First-principles data

r²SCAN gives Y2ScIn2 (P4/mbm) a volume of 27 Å³ per atom.

SevenNet-0 (machine-learned potential) predicts that Sc₂Al₃Si₂ (C2/m) has a volume of 17 Å³ per atom.

Measurements on Sb2S3 (Pnma) find a volume of 24.33 Å³/atom (225 K, diffraction). HSE06+D3 gives Sb₂S₃ (P2₁/c) a volume of 27 Å³ per atom.

GGA-PBEsol gives In₂Al₃GaP₆ (Cm) a volume of 22 Å³ per atom.

PET-OMat-S (machine-learned potential) predicts that NbV₃Au₂ (Amm2) has a volume of 16 Å³ per atom.

GGA-PBEsol gives Y₃GaO (Cmcm) a volume of 20 Å³ per atom.

GGA-PBEsol gives NaHgPS₄ (I4̄) a volume of 26 Å³ per atom.

rMS-RPBEl gives Ta₂TiCr₃P₃ (Amm2) a volume of 13 Å³ per atom.

GGA-PBEsol gives CaAuAl (P4/nmm) a volume of 22 Å³ per atom.

GGA-PBEsol gives MgLaPt (P4/nmm) a volume of 23 Å³ per atom.

HSE predicts that ordered InTe₀.₇₅S₀.₂₅ (Fmm2) has a volume of 32 Å³ per atom.

GGA-PBEsol predicts that Sc₃Ni₂Ga (P4/mmm) has a volume of 16 Å³ per atom.

Experimentally, Na3P (P63/mmc) has a volume of 23.32 Å³/atom (165 K, diffraction). r²SCAN predicts that hexagonal Na₃P (P6₃/mmc) has a volume of 23 Å³ per atom.

r²SCAN gives Li₈Rh₄Al₃Ga (P4̄3m) a volume of 13 Å³ per atom.

HSE predicts that MgHgZn₂Se₄ (Cm) has a volume of 25 Å³ per atom.

r²SCAN gives BaMg₃Ga₂ (C2/m) a volume of 26 Å³ per atom.